Calculated properties

dicalcium cuprate (Immm)
functional: r2SCAN+D4
longitudinal speed of sound: 7.21 km/s
transverse speed of sound: 4.10 km/s
Debye temperature: 577 K
experimental value: Debye temperature 513 K (polycrystal, calorimetric, heat capacity fit)

alpha-beryllium dihydride (Ibam)
functional: MS2
formation energy: -0.2 eV per atom
experimental value: BeH2 (phase not stated): formation enthalpy -4.6 kcal/mol (298.15 K)

cobalt(II) chromite spinel, structure optimized with r2SCAN+U
functional: r2SCAN+U with independent particles and G0W0's gap, at 589 nm
refractive index: 2.41
birefringence: 0.000

PrNi$_{5}$ (P6/mmm)
functional: AM05
remark: 4f moments left out
magnetic moment: 0.2 μB per atom

lead(II) metasilicate (P2/c)
functional: r2SCAN+D3
lattice constant a: 11.170 Å
lattice constant b: 7.014 Å
lattice constant c: 12.928 Å
cell angle β: 119.66 degrees
experimental value: a = 11.195, b = 7.037 Å (single crystal, single-crystal X-ray diffraction, on the paper's own axes)

Ba$_{2}$ZnSi$_{2}$O$_{7}$ (C2/c)
functional: BLYP
electronic permittivity: 3.05

lacunar spinel GaV$_{4}$Se$_{8}$ (F$\bar{4}$3m)
functional: HSEsol
calculated band gap: 0.7 eV
experimental value: band gap 0.17 eV (cubic lacunar spinel, single crystal, 300 K, infrared reflectivity)

monoclinic molybdenum(IV) oxide
functional: vdW-DF-cx
formation energy: -2.0 eV per atom
experimental value: formation enthalpy -588.9 kJ/mol, or -2.035 eV/atom (298 K)